Simulation summary

(010) AsGa3NP surface in #44, slab thickness = 7.4 Å; r2SCAN; ionization energy 4.9 eV
AuBaF6Ni in #5; vdW-DF-cx; highest spin magnetic moment among all atomic sites 1.593 Bohr magnetons
Au3BiGa4Sr2 in #21, Pd_Au (5-fold site), 1 out of 9; PBEsol; DOS within ~0.4 eV of EF 0.394 states/eV per atom
CoNi5Pd2 in #12; HSE06; net magnetic moment μ 0.9 μB/atom
CoCrRu2 in #123, Ru_Co^{0}, 32 atoms per supercell; r2SCAN (remark: doubtful); average outward displacement of the defect's nearest neighbors 0.024 Å; maximum displacement of a host atom from its unrelaxed position 0.040 Å
As4BiSb3Sc4Y4 in #160; PET-OMat-S (machine-learned potential); Debye temperature from elastic constants 282.2 K
NiRh3Zn4 in #123, Ir_Rh (8-fold site), 1 out of 12; PBEsol (remark: doubtful); DOS within ~0.4 eV of EF 0.645 states/eV per atom
SrPd4Bi2 in P42/mnm; HSE06 (remark: doubtful: it includes the strain energy of another functional's geometry); ΔHf -0.6 eV per atom
Al2AsSb in #8, Sn_Sb (site 1 of 3), 1 out of 8; r2SCAN; energy of substitution 0.7 eV
Ge2MoSi4Ti2, (001) slab, ~13 Å thick, indexed on the ordered crystal's axes; HSEsol; calculated bandgap energy 0.0 eV
Sb2SeTe2 in P2/m; r2SCAN+D3(BJ); K0 28 GPa; vs lab value: Sb2SeTe2 (R-3m): bulk modulus 44 GPa (powder, high-pressure X-ray diffraction)
TiVS3 in P21/m, Se substituting for S (4-fold site), 1 in 18; LDA; DOS within ~0.4 eV of EF 0.666 states/eV per atom
(001) rock-salt thulium antimonide surface, slab thickness = 12.2 Å; PBEsol; net magnetic moment μ 0.8 μB/atom
(100) As4GaIn4N surface in #82, slab thickness = 9.1 Å; HSE03; conduction band minimum below the vacuum level 3.9 eV
(010) Cu2S3SiTeZn surface in #8, slab thickness = 7.5 Å; r2SCAN; conduction band minimum below the vacuum level 3.6 eV
(010) Nb5Te surface in #65, slab thickness = 6.9 Å; r2SCAN; average distance from each atom to its closest neighbor 2.841 Å; slab thickness d between the centres of the outermost atoms 4.655 Å; shortest interatomic distance d_min 2.789 Å
GdB2 in P6/mmm; PBEsol; net magnetic moment μ 2.4 μB/atom
Na3CaTa4N8 in R-3m; BEEF-vdW; DOS within ~0.4 eV of EF 0.201 states/eV per atom
La4SbTe7 in #115, Se_Te (site 2 of 5), 1 out of 14; WC (remark: doubtful); DOS within ~0.4 eV of EF 0.210 states/eV per atom
PbS5Sn4 in #79, Sn_S^{0} (next to 1 Pb and 5 Sn), 30 atoms per supercell; r2SCAN (remark: doubtful: the cells may differ in a second way, such as a distortion that only some of them made, so their differences needn't come from the stated change); calculated highest occupied to lowest unoccupied eigenvalue gap 0.000 eV
(001) lanthanum tantalate surface in #88, slab thickness = 11.5 Å; N12-SX; ionization energy 7.8 eV
Ge2Ir2LaMg in #164; rMS-RPBEl (remark: doubtful: it includes the strain energy of another functional's geometry); ΔHf -0.7 eV per atom
(110) D4-ordered silver antimony telluride surface, slab thickness = 12.0 Å; HSE06; calculated bandgap energy 0.6 eV; vs lab value: bulk AgSbTe2 (rocksalt, Fm-3m): band gap 0.01 eV
Ga3In3Pt2Zr8 in #139; HSE06 (remark: doubtful: the cells may differ in a second way, such as a distortion that only some of them made, so their differences needn't come from the stated change); DOS within ~0.4 eV of EF 0.520 states/eV per atom; ΔE_mix vs. P4/mmm Zr4PtIn3 and P4/mmm Zr4PtGa3 22.03 meV/atom